Calculated properties

At the GGA-PBEsol level, ordered Mg0.4Cd0.2Zn0.4Se (Imm2, orthorhombic) shows a lowest optical phonon at the zone centre (negative if imaginary) of 38.52 cm⁻¹, a mean electronic relative permittivity of 6.245 and a long-wavelength refractive index (mean over directions) of 2.499.

At the PBE+U level, PbFe2SnO6 (R3, rhombohedral) (uniaxial [0001] strain of -0.8%) shows a largest spin moment on one atom of 4.116 μB.

According to GGA-PBEsol, CoCuSn2 (P-3m1) (-0.8% biaxial strain in the (11-20) plane) has a lattice constant a of 3.959 Å, a lattice constant c of 5.003 Å, a density of 8.726 g/cm³, a mean distance to the nearest neighbour of 2.532 Å, a shortest distance from Cu to its first shell of neighbours of 2.501 Å and a longest distance from Cu to its first shell of neighbours of 2.667 Å.

At the HSEsol level, a 2D slab of ordered Sn0.5Ge0.5Bi2Te4 (remark: doubtful: the k-points may have missed a band edge, or a crossing of bands) shows an ionization potential of 5.37 eV.

According to PBE+D3(BJ), 1T-HfS2 (uniaxial [1-100] strain of +1%) (remark: without LO-TO splitting) has a top optical phonon of 329 cm⁻¹. When unstrained HfS2 (1T, P-3m1) is measured, the highest zone-centre phonon is 340.2 cm⁻¹ (300 K, Raman scattering).

At the HSE06@PBE level, RbAu3Se2 (P-3m1) (+1.5% uniaxial strain along [0001]) shows a computed band gap of 2.27 eV.

According to GGA-PBE, a 2D slab of HfSnSe2Te2 (uniaxially strained in-plane by +1%, normal to a shortest lattice vector) has a transverse strain in the plane of -0.301 %.

According to LDA, PdPtNi2O4 (C2/m, monoclinic) has a density of states within about 0.2 eV of the Fermi level of 0.674 states/eV per atom.

At the GGA-PBE level, K2HgO2 (I4/mmm) (-2% biaxial strain in the (110) plane) shows an energy relative to the unstrained cell of 5.140 meV/atom and a mean in-plane stress, positive in tension of -2.026 GPa.

At the LDA level, β-Ge3N4 (P63/m) (started as P63/m) shows an energy of formation of -0.33 eV per atom. In the lab, Ge3N4 (phase not stated) shows a formation enthalpy of -15.7 kcal/mol (298 K).

According to PET-MAD-S 1.6 (machine-learned potential), ordered Zr0.25Ti0.75O2 (P-4m2, tetragonal) has a volume of 12.1 Å³ per atom.

According to GGA-PBE, LuScTaNbO8 (P2) (+4.5% biaxial strain in the (010) plane) has a volume of 12.9 Å³ per atom.

At the PBE+D3(BJ) level, a sheet of Sb2Se2Te shows a hole mass (harmonic mean over directions) of 0.458 m_e.

At the GGA-PBEsol level, NiCu5Al2 (R-3m, rhombohedral) ((11-20) biaxial strain, ε = -3%) shows a density of states within about 0.2 eV of the Fermi level of 0.303 states/eV per atom and a mean in-plane stress, positive in tension of -11.12 GPa.

At the r²SCAN+rVV10 level, MgSnO2 (P4mm, tetragonal) shows a mean electron mass of 0.52 electron masses.

According to GGA-PBEsol, EuSi2 (P4132, cubic) has a volume of 21.1 Å³ per atom. When EuSi2 (P6/mmm) is measured, the volume is 21.24 Å³/atom (diffraction).

At the GGA-PBEsol level, ordered AlP0.5Sb0.5 (P-4m2, tetragonal) shows a density of 3.494 g/cm³, a mean distance to the nearest neighbour of 2.473 Å, a lattice constant a of 4.106 Å, a lattice constant c of 5.828 Å and a mean distance from the P site to its 4 nearest neighbours of 2.424 Å.

According to BLYP, Fe3NiN (Pm-3m) (-0.75% uniaxial strain along [110]) (remark: doubtful: it includes the strain energy of another functional's geometry) has an energy relative to the unstrained cell of 3.512 meV/atom.

At the GGA-PBE level, KRbCd2O3 (R-3m, rhombohedral) shows a volume of 29.9 Å³ per atom.

At the GGA-PBEsol level, ordered GeS0.5Te0.5 (Cm, monoclinic) (remark: doubtful) shows a hole mass (harmonic mean over directions) of 0.080 m_e.

At the LDA level, Ni3Fe (R-3m) shows a density of states within about 0.2 eV of the Fermi level of 1.339 states/eV per atom, a mean Fermi velocity of 2.457 10⁵ m/s, a spin polarisation near the Fermi level of -62.81 % and a largest spin moment on one atom of 2.363 μB. Experiment gives Ni3Fe (Cu3Au type (L1_2), Pm-3m) an ordered moment of 2.97 μB (for Fe, 298 K, neutron diffraction and magnetization).

At the SevenNet-0 (machine-learned potential) level, LiNbO2S (Cc, monoclinic) (remark: without LO-TO splitting) shows a top optical phonon of 863 cm⁻¹.

At the HSE level, YSc4InN6 (C2/m) shows a computed band gap of 1.84 eV.

According to GGA-PBEsol, fcc Nb has a density of 8.549 g/cm³, a mean distance to the nearest neighbour of 2.944 Å, a lattice constant a of 4.164 Å and a mean distance from the Nb site to its 12 nearest neighbours of 2.944 Å. Experimentally, Nb (Im-3m) has a density of 8.57 g/cm³ (at STP).

According to BKS (force field), SiO2 (P6222) has a volume of 13.8 Å³ per atom. Experimentally, it has a volume of 13.23 Å³/atom (diffraction).

According to GGA-PBEsol, Pb3Hf2SnO9 (P4/mmm) (at 3 GPa) has a volume of 13.5 Å³ per atom.

At the GGA-PBE level, B2 RuAl (Pm-3m, cubic) (uniaxial [001] strain of +1.2%) shows a density of 7.814 g/cm³, a mean distance to the nearest neighbour of 2.605 Å, a shortest distance from Ru to its first shell of neighbours of 2.605 Å, a longest distance from Ru to its first shell of neighbours of 2.605 Å and a mean transverse strain of -0.372 %. In experiments on unstrained RuAl (CsCl type (B2), Pm-3m), the density is 7.87 g/cm³ (theoretical density).

According to GGA-PBE, Hf2TiVO8 (P2/m, monoclinic) has a largest spin moment on one atom of 1.003 μB.

At the HSE06@PBE level, ordered Ge0.125Si0.875C (P3m1, trigonal) shows a computed band gap of 2.78 eV.

At the PBE+D3(BJ) level, LiHS (Pmc21, orthorhombic) (uniaxial [010] strain of -2%) shows an energy relative to the unstrained cell of 1.062 meV/atom and a uniaxial stress, positive in tension of -1.017 GPa.

According to GGA-PBEsol, Sc2AlN3 (I4/mmm, tetragonal) has a lowest optical phonon at the zone centre (negative if imaginary) of 133.6 cm⁻¹.

According to PBE+D3, Pb3ZnTe4 (R-3m, rhombohedral) (at 6 GPa) (remark: doubtful) has a density of states within about 0.2 eV of the Fermi level of 0.092 states/eV per atom.